Computed values

When c-boron arsenide (biaxial ε_∥ = -3%, (001) plane) is calculated with PBE+D3(BJ), the volume is 13.0 Å³/atom. Measurements on unstrained BAs (F-43m) find a volume of 13.63 Å³/atom (diffraction).
When B3 aluminum phosphide (pressurized to 4.5 GPa) is calculated with DFT-PBEsol, the calculated band gap is 1.35 eV. In the lab, AlP (F-43m) at ambient pressure shows a band gap of 2.45 eV (300 K).
We ran PBE+SOC on Cu2BrCl [P-4m2] (remark: doubtful: it includes the strain energy of another functional's geometry) and found that its energy of mixing from CuBr and CuCl in the F-43m structure is 3.228 meV/atom.
When NbTi2CN2 [I4/mmm] is calculated with DFT-PBEsol, the density of states within about 0.2 eV of the Fermi level is 0.342 states/eV per atom, the shear modulus (Hill average) is 207.2 GPa, the Young's modulus (Hill average) is 506.6 GPa, the elastic constant C11 is 564.3 GPa, the elastic constant C12 is 230.4 GPa and the elastic constant C13 is 114.4 GPa.
When NaNCO [R3m] (+1% biaxial strain in the (0001) plane) is calculated with DFT-PBE, the hole mass (harmonic mean over directions) is 2.462 m_e.
When WHfC2 [P-6m2] is calculated with DFT-PBE, the density of states within about 0.2 eV of the Fermi level is 0.638 states/eV per atom and the mean Fermi velocity is 3.179 10⁵ m/s.
We ran DFT-PBEsol on silver aluminate [P6_3/mmc] and found that its lowest optical phonon at the zone centre (negative if imaginary) is 50.87 cm⁻¹, its mean lattice thermal conductivity at 300 K is 40.41 W/(m K), its lattice thermal conductivity across the c axis at 300 K is 43.58 W/(m K), its lattice thermal conductivity along the c axis at 300 K is 34.07 W/(m K) and its mean lattice thermal conductivity at 300 K with a single isotope of each element is 40.90 W/(m K).
When vacancy-ordered double perovskite cesium tellurium iodide (biaxial ε_∥ = +0.8%, (001) plane) is calculated with HSE06@PBE, the calculated smallest direct gap is 2.171 eV.
When Hf2TiSi3 [P-3m1] is calculated with DFT-PBEsol (remark: doubtful), the density of states within about 0.2 eV of the Fermi level is 0.175 states/eV per atom.
We ran PET-OMAD-S (machine-learned potential) on zinc-blende ZnSe [F-43m] (at 2 GPa) and found that its volume is 21.7 Å³/atom. Measurements on ZnSe (F-43m) at ambient pressure find a volume of 22.55 Å³/atom (diffraction).
When AlIn3Sb4 [P-4m2] is calculated with DFT-PBE, the volume is 34.6 Å³/atom.
When NaNO2 [Imm2] (-0.5% biaxial strain in the (010) plane) is calculated with DFT-PBEsol, the lowest optical phonon at the zone centre (negative if imaginary) is 129.8 cm⁻¹.
When rock-salt SnTe [Fm-3m] is calculated with DFT-PBE, the Poisson's ratio (Hill average) is 0.228, the longitudinal speed of sound in a polycrystal is 3.548 km/s, the transverse speed of sound in a polycrystal is 2.107 km/s and the elastic Debye temperature is 217.2 K. Experiment gives it a Poisson's ratio of 0.267 (isotropic average of measured elastic constants), a longitudinal speed of sound of 3.23 km/s (298 K), a transverse speed of sound of 1750 m/s (ultrasonic pulse echo) and a Debye temperature of 130 K (approximate).
We ran vdW-DF-cx on γ-titanium aluminide (pressurized to 6 GPa) and found that its resistivity times mean free path, ρλ (in the basal plane) is 7.730 10⁻¹⁶ Ω m² and its resistivity times mean free path, ρλ (along c) is 10.03 10⁻¹⁶ Ω m².
We ran DFT (r2SCAN) on GaAl2N3 [I4/mmm] and found that its volume is 8.6 Å³/atom.
We ran DFT-PBEsol on Al2Ru [I4/mmm] and found that its elastic constant C33 is 287.9 GPa, its elastic constant C44 is 174.6 GPa, its highest zone-centre vibration of the computed cell is 449.2 cm⁻¹, its Poisson's ratio (Hill average) is 0.209, its longitudinal speed of sound in a polycrystal is 7.494 km/s and its transverse speed of sound in a polycrystal is 4.545 km/s.
When Al2BeC2 [P-3m1] is calculated with TPSS, the mean electron effective mass is 0.37 m_e.
We ran DFT-PBEsol on SrCuP [P63/mmc] and found that its density is 5.025 g/cm³, its mean distance to the nearest neighbour is 2.613 Å, its lattice constant a is 4.058 Å, its lattice constant c is 8.440 Å and its mean distance from the Sr site to its 12 nearest neighbours is 3.153 Å. As measured, it has a = 4.146, c = 8.376 Å (X-ray diffraction).
We ran DFT-PBEsol on BN [F-43m] (at 8 GPa) and found that its lattice constant a is 3.583 Å, its density is 3.583 g/cm³, its mean distance to the nearest neighbour is 1.552 Å, its shortest distance from N to its first shell of neighbours is 1.552 Å, its longest distance from N to its first shell of neighbours is 1.552 Å and its change in volume is -1.980 %. In experiments on BN (cubic, F-43m) at ambient pressure, a = 3.616 Å (300 K). In experiments on BN (zincblende, F-43m) at ambient pressure, the density is 3.45 g/cm³ (298 K).
When AlCu [Pm-3m] is calculated with DFT-PBE, the density of states within about 0.2 eV of the Fermi level is 0.348 states/eV per atom and the mean Fermi velocity is 8.915 10⁵ m/s.
We ran PET-OMAD-S (machine-learned potential) on WSiAs [P4/nmm] and found that its elastic constant C44 is 102.0 GPa, its Poisson's ratio (Hill average) is 0.315, its longitudinal speed of sound in a polycrystal is 5.149 km/s, its transverse speed of sound in a polycrystal is 2.677 km/s and its elastic Debye temperature is 360.6 K.
We ran DFT-PBEsol on gahnite (zinc aluminate) and found that its lowest optical phonon at the zone centre (negative if imaginary) is 187.9 cm⁻¹, its mean lattice thermal conductivity at 300 K is 28.36 W/(m K) and its mean lattice thermal conductivity at 300 K with a single isotope of each element is 29.13 W/(m K). In experiments on it, the thermal conductivity is 27.3 W/(m K) (ceramic, 97.0% dense, xenon flash).
We ran DFT-PBE on C [Fd-3m] and found that its calculated band gap is 4.12 eV. In the lab, C (Fd-3m) shows a band gap of 5.5 eV (diamond, bulk).
We ran DFT-PBEsol on LiZn3 [P63/mmc] and found that its bulk modulus is 72 GPa.